MoWTi2Si4 (Pmm2) was studied in DFT (r2SCAN), where its density of states within about 0.2 eV of the Fermi energy equals 0.430 states/eV per atom.

Within DFT (PBEsol), ordered Lu2Se2.5S0.5 (Pm) (remark: without LO-TO splitting) is found to have a highest optical phonon frequency at Γ of 286 cm⁻¹.

Within DFT (r2SCAN), HfTeH2 (R3m) is found to have a me* of 0.29 m_e.

Within DFT (r2SCAN), Hf2OS (P63/mmc) is found to have a density of states within about 0.2 eV of the Fermi energy of 0.323 states/eV per atom.

SrCaAu2Zn (Imm2) (uniaxial ε_[001] = +2%, ε⊥ = 0) was studied in DFT (r2SCAN), where its mean NN distance equals 2.891 angstrom, its minimum first-shell distance around Sr equals 3.208 angstrom and its distance from strontium to the furthest atom in its first coordination sphere equals 3.944 angstrom.

Within Stillinger-Weber (force field), Zn6S5Te (Cm) (uniaxial ε_[010] = +2%, ε⊥ = 0) (remark: without LO-TO splitting) is found to have a highest optical phonon frequency at Γ of 447 cm⁻¹.

TaNiSi4 (R-3m) was studied in DFT (r2SCAN), where its density of states within about 0.2 eV of the Fermi energy equals 0.413 states/eV per atom, its orientationally averaged unscreened plasma frequency equals 4.855 eV, its direction-averaged ρλ equals 12.26 10⁻¹⁶ Ω m² and its basal-plane ρλ equals 13.04 10⁻¹⁶ Ω m².

Experiment gives ZrCr2 (Fd-3m) a volume of 15.65 Å³/atom (diffraction). Within SG4, C15 ZrCr2 is found to have a volume per atom of 15 A^3/atom.

Within r2SCAN+D3(BJ)-ATM, Na6AsPS8 (Pm) is found to have a computed band-gap energy of 2.6 eV.

Within DFT (PBEsol), Ruddlesden-Popper Ba2SnO4 (I4/mmm) is found to have a softest optical mode frequency at q = 0 (negative if unstable) of 86.31 cm⁻¹, an average κL at room temperature of 4.336 W/(m·K), a κL perpendicular to c at room temperature of 4.647 W/(m·K), a phonon thermal conductivity along the c-axis at room temperature of 3.714 W/(m·K) and an isotropic average of the lattice thermal conductivity tensor at room temperature in the absence of isotopic disorder of 4.354 W/(m·K).

Hf2NbV5S12 (P1) ((001) plane strained biaxially by +3.6%) was studied in hybrid DFT (HSE06), where its softest optical mode frequency at q = 0 (negative if unstable) equals 61.17 cm⁻¹.

Within r2SCAN+SOC, ordered Sr0.5Ca0.5F2 (Cmmm) is found to have a formation energy per atom of -4.1 eV atom⁻¹.

Within DFT (r2SCAN), Na2MgTiTe4 (P2/m) is found to have a ⟨dNN⟩ (Ti site, 6-fold coordination) of 2.830 angstrom.

Within DFT (r2SCAN), CaMg3As2N6 (P1) is found to have a ⟨ε∞⟩ of 4.513 and a n_avg (long-wavelength limit, mean over directions) of 2.124.

Within WC, Ba2LuO3Cl (P4/nmm) is found to have an orientationally averaged effective hole mass (harmonic average) of 1.396 m_e.

Within BLYP, RbKNaRhH6 (P3m1) is found to have a me* of 0.92 m_e.